Computed values

* 2H-tungsten telluride: LDA volume per atom 24.3 Å3/atom
* MgZnSi2O6 (space group Cm): PBEsol volume per atom 10.2 Å3/atom
* NaLiCO3 (lithium sodium carbonate) (space group C2/m): MACE-MPA-0 (machine-learned potential) volume per atom 11.6 Å3/atom; vs experimental value: NaLiCO3 (P1): volume 10.78 Å³/atom (295 K, diffraction)
* HfNbC2 (space group P4/mmm): r2SCAN volume per atom 11.8 Å3/atom
* FePtNi (space group P3m1): SevenNet-0 (machine-learned potential) volume per atom 12.8 Å3/atom
* MoSi2-type FeAl2 (space group I4/mmm): PBEsol volume per atom 12.5 Å3/atom
* HfTaSi4 (space group P21/m): PBEsol volume per atom 15.2 Å3/atom
* Y3Sc2InN6 (space group Cm): PET-MAD-S 1.6 (machine-learned potential) volume per atom 13.2 Å3/atom
* InAlAsSb (space group Pmn21): LDA volume per atom 27.6 Å3/atom
* TbAl4 (space group Imma): PBEsol volume per atom 18.4 Å3/atom
* HgZnSeTe (space group R3m): CHGNet 0.3.0 (machine-learned potential) (remark: doubtful: it relaxed to a cell whose proportions differ from the given one's by over 8%) volume per atom 29.1 Å3/atom
* ThCr2Si2-type LaNi2As2: PET-OMat-S (machine-learned potential) volume per atom 17.4 Å3/atom
* HfNbGe4 (space group F222): WC volume per atom 16.6 Å3/atom
* ZnSO4 (space group I-4): SevenNet-l3i5 (machine-learned potential) volume per atom 15.9 Å3/atom; vs experimental value: ZnSO4 (Pnma): volume 11.48 Å³/atom (diffraction)
* ordered Hf0.5Zr0.5O2 (space group Pc): MACE-MPA-0 (machine-learned potential) volume per atom 12.0 Å3/atom
* C (carbon) (space group Fd-3m): PBEsol volume per atom 5.7 Å3/atom; vs experimental value: volume 5.67 Å³/atom (313 K, diffraction)